HSE06+D3 gives C6H10BrNO2 in No. 2 a theoretical smallest direct gap of 6.123 eV.
BLYP predicts that ordered Cd0.25Hg0.25Zn0.5S in No. 121 has a theoretical smallest direct gap of 0.948 eV.
DD-r2SCANH predicts that Nb2Co2SiGe in P-4m2 (-1.2% uniaxial strain along [001]) has a theoretical smallest direct gap of 1.696 eV.
LDA (VWN) gives MgSnN2 in R-3m a theoretical smallest direct gap of 2.165 eV. Experimentally, MgSnN2 (alloy, Fm-3m) has a band gap of 2.3 eV.
DD-r2SCANH+SOC predicts that Cs2KHTe2O8 in C2/m has a theoretical smallest direct gap of 7.363 eV.
HSE06 hybrid DFT predicts that calcite-type ferric borate in No. 167 (under uniaxial strain of +2% in the [0001] direction) has a theoretical smallest direct gap of 3.489 eV and a largest spin moment on one atom of 4.250 μB. In experiments on unstrained FeBO3 (R-3c), the ordered moment is 4.7 μB (for Fe, 77 K).
HSE06+SOC predicts that Rb2ZrBr6 in Fm-3m has a theoretical smallest direct gap of 3.718 eV.
HSE06+D3(BJ) gives C8H5BrN4 in No. 2 (3 GPa) a theoretical smallest direct gap of 3.546 eV.
HSE06+D3 gives skippenite (Bi2Se2Te) in No. 166 (under uniaxial strain of +2.4% in the [0001] direction) a theoretical smallest direct gap of 1.515 eV, a median energy of the optical transitions of 3.061 eV, an energy relative to the unstrained cell of 1.186 meV/atom and a uniaxial stress, positive in tension of 0.471 GPa. Measurements on unstrained Bi2Se2Te (alloy, R-3m) find a band gap of 0.25 eV (ARPES at 10-80 K).
HSE06 hybrid DFT gives copper(I) tetrabromoaluminate in No. 82 a theoretical smallest direct gap of 4.236 eV, a shear modulus (Hill average) of 5.25 GPa, a Young's modulus (Hill average) of 12.47 GPa, an elastic constant C11 of 11.44 GPa, an elastic constant C12 of 0.45 GPa and an elastic constant C13 of 6.62 GPa. In the lab, CuAlBr4 (P-42c) shows an optical gap of 4.39 eV (powder, diffuse reflectance onset).
r2SCANh predicts that ordered Hg0.75Zn0.25S0.5Se0.5 in No. 35 has a theoretical smallest direct gap of 0.613 eV.
evGW0@r2SCAN predicts that La4PtO8 in Cmmm (on the lattice of La4NiO8) has a theoretical smallest direct gap of 3.516 eV.
PBE0 predicts that Li2CaPbCl6 in No. 146 (under uniaxial strain of +1.5% in the [0001] direction) has a theoretical smallest direct gap of 6.020 eV.
HSE06 hybrid DFT predicts that Pb5Zn2Se2Te5 in No. 160 (in the Pb5Cd2Se2Te5 lattice) has a theoretical smallest direct gap of 1.034 eV.
HSE12 gives Zr3S2Se2Te2 in No. 156 (remark: doubtful) a theoretical smallest direct gap of 0.735 eV.
DFT-LDA gives HfSn4Se10 in No. 164 a theoretical smallest direct gap of 0.756 eV.
rev-vdW-DF2 gives gallium(II) bromide in No. 8 a theoretical smallest direct gap of 2.931 eV.
r2SCAN+D3(BJ) predicts that C4H6O2S2 in No. 2 has a theoretical smallest direct gap of 2.808 eV.
evGW0@PBEsol predicts that rhombohedral BiAlO3 ((10-10) in-plane biaxial strain of +2%, no out-of-plane cell relaxation) has a theoretical smallest direct gap of 4.120 eV.
DFT-LDA gives Ba3SnS4 in P4/mmm a theoretical smallest direct gap of 0.934 eV.
DFT-LDA gives ordered Ti0.25Zr0.75SSe in No. 156 (remark: doubtful: the gap is so narrow that the bands may be crossed or inverted) a theoretical smallest direct gap of 0.254 eV.
DD-r2SCANH predicts that Sr2ScIn3O8 in No. 166 has a theoretical smallest direct gap of 4.694 eV.
HSE06+D3(BJ) predicts that C48H20Cl4 in No. 2 (2 GPa) has a theoretical smallest direct gap of 2.712 eV.
GW (G0W0@r2SCAN) predicts that C18H10S4 in No. 2 (6 GPa) has a theoretical smallest direct gap of 1.472 eV.